- wurtzite CdO (P63mc), uniaxial [1-100] strain of +2%: GGA-PBEsol (remark: without LO-TO splitting) highest zone-center phonon frequency 424 cm-1; vs experimental value: unstrained CdO (rocksalt, Fm-3m): highest zone-centre phonon 262 cm⁻¹ (infrared measurements)
- In2S3 (Fddd): r²SCAN (remark: without LO-TO splitting) highest zone-center phonon frequency 308 cm-1; vs experimental value: In2S3 (tetragonal defect spinel, I41/amd): highest zone-centre phonon 367 cm⁻¹ (Raman scattering)
- TaIrNiAl (R3m): HSE density of states within about 0.4 eV of the Fermi level 0.521 states/eV per atom
- CoCuAl2 (Cmme), cell parameters taken from IrCuAl2: DFT-LDA density of states within about 0.2 eV of the Fermi level 0.123 states/eV per atom
- GeSiO4 (Cmmm), -2% (001) biaxial strain: r²SCAN energy relative to the unstrained cell 11.86 meV/atom, mean in-plane stress, positive in tension -10.96 GPa
- MgCr2O5 (Cmcm): r²SCAN density of states within about 0.4 eV of the Fermi level 0.265 states/eV per atom, spin polarisation near the Fermi level 100 %
- B3 BeS, +2% biaxial strain parallel to (111), zero out-of-plane strain: GGA-PBEsol energy relative to the unstrained cell 7.857 meV/atom, mean in-plane stress, positive in tension 4.591 GPa
- NbPdPt (Imm2), cell parameters taken from NbCoPd: HSE (remark: doubtful: differences from other cells or methods may come from unequal k-meshes, smearings or other settings; without LO-TO splitting) highest zone-center phonon frequency 229 cm-1
- alpha-O, at a pressure of 1.5 GPa: sX-LDA (remark: without LO-TO splitting) highest zone-center phonon frequency 1831 cm-1
- A15 Nb3Pt (Pm-3n): LDA (VWN) density of states within about 0.4 eV of the Fermi level 1.110 states/eV per atom
- CdPbTe2 (R-3m): HSE calculated band gap 0.21 eV
- Ru7Rh (Cmm2): GGA-PBEsol density of states within about 0.2 eV of the Fermi level 0.815 states/eV per atom
- TaTiMo10 (P-1): r²SCAN longest distance from Mo to its first shell of neighbours 3.193 Å
- HfNb3C2N2 (P3m1): HSE (remark: doubtful: it includes the strain energy of another functional's geometry) formation energy -0.71 eV/atom
- Ba4SbSe2Br (I4/mmm): HSE formation energy -2.00 eV/atom
- HfTi2InB (P4/mmm): GGA-PBEsol elastic constant C33 321.7 GPa, elastic constant C44 73.51 GPa, Drude plasma energy (mean over directions) 3.151 eV, Drude plasma energy (in the basal plane) 3.090 eV, Drude plasma energy (along c) 3.271 eV, resistivity times mean free path, ρλ (mean over directions) 15.33 10⁻¹⁶ Ω m²
- BaLaZnNbO6 (P1): r²SCAN bulk modulus 146 GPa
- BaLaCuO4 (I4mm), +2% (001) biaxial strain: HSE (remark: doubtful: it relaxed to a cell whose proportions differ from the given one's by over 8%) density of states within about 0.2 eV of the Fermi level 0.256 states/eV per atom, energy relative to the unstrained cell 5.228 meV/atom, mean in-plane stress, positive in tension 2.866 GPa
- SrS3 (Aea2): r²SCAN calculated band gap 1.32 eV
- GaAl2BP4 (P3m1), +1.5% (0001) biaxial strain: r²SCAN energy relative to the unstrained cell 5.334 meV/atom, mean in-plane stress, positive in tension 3.084 GPa
- MgCdSn2As4 (I-4): HSE calculated band gap 0.78 eV
- SrZn2GaSi (I4mm): GGA-PBEsol elastic constant C33 131.6 GPa, elastic constant C44 60.34 GPa, Poisson's ratio (Hill average) 0.203, longitudinal speed of sound in a polycrystal 4.931 km/s, transverse speed of sound in a polycrystal 3.012 km/s, elastic Debye temperature 371.6 K
- Cs2PbClBr5 (I4mm): r²SCAN calculated smallest direct gap 0.690 eV
- Sr3Zn3BiAs2H3 (R3): mBEEF volume 20.3 Å³/atom
- Mo2ZrCN2 (P3m1), cell parameters taken from Hf2ZrCN2: LDA (VWN) density of states within about 0.2 eV of the Fermi level 0.662 states/eV per atom
- SrCaSc2Sb2O2 (Pmm2): PBEsol0+SOC calculated band gap 0.70 eV
- WTiGeSi3 (P4/mmm): r²SCAN volume 14.1 Å³/atom
- CaGaH5 (P21), +3% (001) biaxial strain: GGA-PBEsol lowest optical phonon at the zone centre (negative if imaginary) 57.23 cm⁻¹
- VRuIrGa (F-43m): MACE-MPA-0 (machine-learned potential) (remark: without LO-TO splitting) highest zone-center phonon frequency 224 cm-1
- HHgOF (Pnma): HSE volume 13.4 Å³/atom; vs experimental value: HHgOF (P212121): volume 12.59 Å³/atom (diffraction)
- LaPtCu2 (R3m): PET-OMat-S (machine-learned potential) shear modulus (Hill average) 28.08 GPa, Young's modulus (Hill average) 75.45 GPa, elastic constant C11 128.7 GPa, elastic constant C12 57.64 GPa, elastic constant C13 56.72 GPa, elastic constant C33 123.3 GPa
- SrGeSb2O8 (C2/m): r2SCAN+D3(BJ)-ATM calculated band gap 2.36 eV